Simulation summary

- argutite (GeO<sub>2</sub>), shear strain of +1.5% between the [001] and [110] directions: rigid-ion Morse (force field) energy relative to the unstrained cell 1.116 meV/atom, shear stress 2.536 GPa
- PdSe2 (space group Pa-3): DFT (PBEsol) bulk modulus 98 GPa
- NaCl: DFT-LDA Poisson's ratio (Hill average) 0.267, longitudinal speed of sound in a polycrystal 4.858 km/s, transverse speed of sound in a polycrystal 2.740 km/s, elastic Debye temperature 331.9 K; vs measured: Poisson's ratio = 0.25 (cubic, polycrystal, 293 K), longitudinal speed of sound = 4.5 km/s (halite, isotropic polycrystal average), transverse speed of sound = 2.61 km/s (Voigt-Reuss-Hill average of measured elastic constants), Debye temperature = 320 K (near absolute zero)
- GaAl3N3As (space group Cm), at 2 GPa: HSE06 hybrid DFT calculated band gap 0.00 eV
- TiGe<sub>3</sub>O<sub>8</sub> (space group C2/m, #12), in the unit cell of SnGe<sub>3</sub>O<sub>8</sub>: LMBJ calculated band gap 3.21 eV
- MgCd2Sn (space group P4/mmm): BEEF-vdW lowest optical phonon at the zone centre (negative if imaginary) 56.08 cm⁻¹
- NaAlAsH (space group P6<sub>3</sub>mc, #186), at p = 9 GPa: HSE06 hybrid DFT (remark: without LO-TO splitting) top optical phonon 1807 cm-1
- SrH<sub>2</sub>PbO<sub>2</sub>BrCl (space group Cm, #8), +3% uniaxial deformation along [100]: MS0 volume 19.3 Å³/atom